Computed values

Within DFT-r2SCAN, PbGe3 (Cmcm) (remark: metallic, and in good metals electrons carry most of the heat; the lattice part leaves out scattering by electrons, so may be too high) is found to have a lowest optical phonon at the zone centre (negative if imaginary) of 33.78 cm⁻¹, a mean lattice thermal conductivity at 300 K of 14.72 W/(m K) and a mean lattice thermal conductivity at 300 K with a single isotope of each element of 15.18 W/(m K). Within PET-OMAD-S (machine-learned potential), tetragonal Cu2MoMg (P4/mmm) is found to have a bulk modulus of 134 GPa. Within MACE-MPA-0 (machine-learned potential), tetragonal SrSiP (P4/nmm) is found to have a lowest optical phonon at the zone centre (negative if imaginary) of -88.07 cm⁻¹. monoclinic RuKO3 (P2_1/m) was studied in DFT-r2SCAN, where its formation energy equals -1.3 eV per atom. Within PET-OMAD-S (machine-learned potential), GaB2NP2 (P3m1) (remark: without LO-TO splitting) is found to have a highest zone-center phonon of 892 cm⁻¹. Within DFT-HSE06, cubic antiperovskite Mg3NSb (pressure: 10 GPa) is found to have a calculated band gap of 1.5 eV. As measured, Mg3NSb (Pm-3m) has a smallest direct gap of 1.3 eV (film, 295 K, optical absorption onset). Within DFT-HSE06, cubic Zn2ScMg (Fm-3m) is found to have a formation energy of -0.3 eV per atom. Cd4BeSeTe4 (R3m) was studied in PET-OMat-S (machine-learned potential), where its formation energy equals -0.4 eV per atom. Within DFT-HSE06, InAsO4 (I41/a) (on the lattice of BiAsO4) (remark: without LO-TO splitting) is found to have a highest zone-center phonon of 735 cm⁻¹. cubic OsSrK2O6 (Fm-3m) was studied in DFT-HSE06, where its calculated smallest direct gap equals 2.166 eV. Within WC, tetragonal Ga5FeLa (P4/mmm) (remark: not the ground state; doubtful) is found to have a density of states within about 0.2 eV of the Fermi level of 0.497 states/eV per atom. B20 RuGe (P2_13) (+0.5% uniaxial strain parallel to [110]) was studied in SevenNet-0 (machine-learned potential) (remark: without LO-TO splitting), where its highest zone-center phonon equals 223 cm⁻¹. Within PBEsol+DMFT, tetragonal SnPt2Co (P4/mmm) (remark: not the ground state) is found to have a largest lasting moment of a d shell in the paramagnet of 1.258 μB, a largest instantaneous moment of a d shell of 1.722 μB and a mass enhancement of the quasiparticles of 3.503. tetragonal PtBaSi3 (I4mm) was studied in OFR2, where its density of states within about 0.2 eV of the Fermi level equals 0.344 states/eV per atom. Mg2Sc6NO (Fm-3m) was studied in SevenNet-0 (machine-learned potential) (remark: without LO-TO splitting), where its highest zone-center phonon equals 465 cm⁻¹. monoclinic Cd2Si2AsSb3 (C2) was studied in DFT-PBEsol (remark: doubtful: the gap is so narrow that the bands may be inverted), where its hole mass (harmonic mean over directions) equals 0.048 m_e. Within DFT-PBEsol, monoclinic GeSi3C6 (Cm) is found to have a formation energy of 0.5 eV per atom. Within DFT-r2SCAN, tetragonal Cu4HfY (P4/mmm) is found to have a resistivity times mean free path, ρλ (along c) of 62.71 10⁻¹⁶ Ω m². orthorhombic VZr3N2 (Amm2) was studied in DFT-PBEsol, where its volume equals 14 Å³ per atom. Within DFT-HSE06, trigonal Ga3InP4 (P3m1) (remark: without LO-TO splitting) is found to have a highest zone-center phonon of 388 cm⁻¹. Within MS0, Sr2SnSe3 (P-3m1) is found to have an electron effective mass of 0.29 electron masses. monoclinic Mg2Ca4Sb3As (Cm) was studied in DFT-r2SCAN, where its density equals 3.689 g/cm³, its mean distance to the nearest neighbour equals 2.882 Å, its lattice constant a equals 16.93 Å, its lattice constant b equals 4.513 Å, its lattice constant c equals 7.645 Å and its β of the conventional cell equals 90.31 °. cubic SnAu4Ag (F-43m) was studied in MACE-MPA-0 (machine-learned potential), where its bulk modulus equals 92 GPa. tetragonal AgCaSrBa2 (P4/mmm) was studied in DFT-PBEsol, where its volume equals 48 Å³ per atom. monoclinic La2SrBaI10 (C2) was studied in PET-OMat-S (machine-learned potential), where its volume equals 41 Å³ per atom. Within r2SCAN+D3(BJ)-ATM, Mg2CdZnTe4 (P-42m) is found to have a volume of 32 Å³ per atom. Within vdW-DF-C09, tetragonal ZnAu2Ni (P4/mmm) is found to have a density of states within about 0.2 eV of the Fermi level of 0.382 states/eV per atom and a mean Fermi velocity of 5.145 10⁵ m/s. tetragonal AlGaScN3 (I4mm) (-1.6% uniaxial strain parallel to [001]) was studied in PBEsol on HSE06 bands+SOC, where its electron mobility at 300 K (mean over directions) equals 151.9 cm²/(V s), its electron mobility at 300 K (along the stress) equals 2.057 cm²/(V s), its electron mobility at 300 K (across the stress, on average) equals 226.8 cm²/(V s), its hole mobility at 300 K (mean over directions) equals 115.4 cm²/(V s), its hole mobility at 300 K (along the stress) equals 66.55 cm²/(V s) and its hole mobility at 300 K (across the stress, on average) equals 139.8 cm²/(V s). Within DFT-r2SCAN, Au3In (Pm-3m) is found to have an elastic constant C44 of 16.87 GPa, a Poisson's ratio (Hill average) of 0.446, a longitudinal speed of sound in a polycrystal of 3.050 km/s, a transverse speed of sound in a polycrystal of 0.952 km/s and an elastic Debye temperature of 122.2 K. Within MS-PBEl, orthorhombic Cu4BaAs2 (Cmmm) (+2.4% equibiaxial strain in (100), other strain components zero) is found to have a density of states within about 0.2 eV of the Fermi level of 0.361 states/eV per atom. rhombohedral SnRu2Ba (R-3m) was studied in DFT-HSE06, where its density of states within about 0.2 eV of the Fermi level equals 0.380 states/eV per atom, its spin polarisation near the Fermi level equals 66.12 % and its largest spin moment on one atom equals 0.907 μB. V2MoIr (Fm-3m) was studied in vdW-DF2, where its density of states within about 0.2 eV of the Fermi level equals 1.298 states/eV per atom.